First-principles data

InGaSeS2 in Cmc21 | HSE06+D3 (remark: relaxed again to a b axis 10% shorter than its try's) | maximum phonon frequency ω_max at Γ (HSE06, no NAC): 400 cm-1 | HSE06 IR intensity ratio I_max/ΣI: 18 % | HSE06 IIR of the most intense line: 306 km/mol per formula unit | volume-normalized sum of all IR mode intensities calculated with HSE06: 14.91 km/mol per Å³
BaAg2SiSe4 in I-42m | hybrid DFT (HSE06) | maximum phonon frequency ω_max at Γ (HSE06, no NAC): 419 cm-1 | HSE06 IIR of the most intense line: 658 km/mol per formula unit | volume-normalized sum of all IR mode intensities calculated with HSE06: 7.55 km/mol per Å³ | HSE06 IR intensity ratio I_max/ΣI: 41 % | frequency ω of the mode with the highest IR intensity at the HSE06 level: 419 cm-1
KSeH in R3m | HSE06+D3 | maximum phonon frequency ω_max at Γ (HSE06, no NAC): 2381 cm-1 | HSE06 Raman efficiency of the most intense line above 50 cm⁻¹: 457.5 10⁻⁹ per cm and steradian | integrated intensity of the strongest Raman mode normalized to the total spectral area, calculated with HSE06: 73 % | total Raman scattering efficiency above 50 cm⁻¹ (HSE06, LO modes excluded): 624.6 10⁻⁹ per cm and steradian | dominant Raman peak frequency from the HSE06 hybrid functional: 2381 cm-1
Ba3V4O13 in C2/c | hybrid DFT (HSE06) | maximum phonon frequency ω_max at Γ (HSE06, no NAC): 1001 cm-1 | HSE06 IIR of the most intense line: 3727 km/mol per formula unit | volume-normalized sum of all IR mode intensities calculated with HSE06: 45.19 km/mol per Å³ | HSE06 IR intensity ratio I_max/ΣI: 24 % | frequency ω of the mode with the highest IR intensity at the HSE06 level: 816 cm-1 [measured: Ba3V4O13 (C2/c): highest zone-centre phonon = 967 cm⁻¹ (powder, nanostructure, Raman)]
Na2PtS2 in Cmc21 | HSE06+D3 | maximum phonon frequency ω_max at Γ (HSE06, no NAC): 380 cm-1 | HSE06 Raman efficiency of the most intense line above 50 cm⁻¹: 241.9 10⁻⁹ per cm and steradian | integrated intensity of the strongest Raman mode normalized to the total spectral area, calculated with HSE06: 21 % | total Raman scattering efficiency above 50 cm⁻¹ (HSE06, LO modes excluded): 1142.4 10⁻⁹ per cm and steradian
Zn2SiS4 in I-42m | hybrid DFT (HSE06) | maximum phonon frequency ω_max at Γ (HSE06, no NAC): 538 cm-1 | dS/dΩ of the strongest Raman line within 150–450 cm⁻¹ (HSE06): 332.4 10⁻⁹ per cm and steradian | total Raman dS/dΩ (HSE06, non-LO modes, 150–450 cm⁻¹): 485.0 10⁻⁹ per cm and steradian | integrated intensity of the strongest Raman peak between 150 and 450 cm⁻¹ relative to the whole spectrum (HSE06): 56 % | position of the strongest Raman peak between 150 and 450 cm⁻¹ (HSE06): 221 cm-1
PbSnO3 in R-3 | HSE06+D3 | maximum phonon frequency ω_max at Γ (HSE06, no NAC): 589 cm-1 | HSE06 IR intensity ratio I_max/ΣI: 44 % | HSE06 IIR of the most intense line: 1744 km/mol per formula unit | volume-normalized sum of all IR mode intensities calculated with HSE06: 45.84 km/mol per Å³ | frequency ω of the mode with the highest IR intensity at the HSE06 level: 437 cm-1
palmierite-type Ba3Nb2O8 in R-3m | hybrid DFT (HSE06) | maximum phonon frequency ω_max at Γ (HSE06, no NAC): 875 cm-1
NaAlSnSe4 in I-4 | hybrid DFT (HSE06) | maximum phonon frequency ω_max at Γ (HSE06, no NAC): 379 cm-1 | HSE06 Raman efficiency of the most intense line above 50 cm⁻¹: 942.1 10⁻⁹ per cm and steradian | total Raman scattering efficiency above 50 cm⁻¹ (HSE06, LO modes excluded): 3714.0 10⁻⁹ per cm and steradian | integrated intensity of the strongest Raman mode normalized to the total spectral area, calculated with HSE06: 25 % | dominant Raman peak frequency from the HSE06 hybrid functional: 159 cm-1
AlTe in R3m | HSE06+D3 | maximum phonon frequency ω_max at Γ (HSE06, no NAC): 457 cm-1 | HSE06 Raman efficiency of the most intense line above 50 cm⁻¹: 6340.7 10⁻⁹ per cm and steradian | integrated intensity of the strongest Raman mode normalized to the total spectral area, calculated with HSE06: 74 % | total Raman scattering efficiency above 50 cm⁻¹ (HSE06, LO modes excluded): 8559.9 10⁻⁹ per cm and steradian | dominant Raman peak frequency from the HSE06 hybrid functional: 109 cm-1
Sr(OH)Cl in P63mc | HSE06+D3 | maximum phonon frequency ω_max at Γ (HSE06, no NAC): 3830 cm-1 | HSE06 IR intensity ratio I_max/ΣI: 38 % | HSE06 IIR of the most intense line: 430 km/mol per formula unit | volume-normalized sum of all IR mode intensities calculated with HSE06: 15.76 km/mol per Å³ | frequency ω of the mode with the highest IR intensity at the HSE06 level: 619 cm-1
orthorhombic LaBO3 | HSE06+D3 | maximum phonon frequency ω_max at Γ (HSE06, no NAC): 1420 cm-1 | HSE06 IR intensity ratio I_max/ΣI: 29 % | HSE06 IIR of the most intense line: 1176 km/mol per formula unit | volume-normalized sum of all IR mode intensities calculated with HSE06: 68.00 km/mol per Å³ | frequency ω of the mode with the highest IR intensity at the HSE06 level: 1308 cm-1